When Ga2Ir (Cmcm) is measured, the volume is 15.32 Å³/atom (diffraction). With PET-OMAD-S (machine-learned potential), we obtain for cubic Ga2Ir in No. 225 a mean atomic volume of 17.0 Å^3/atom.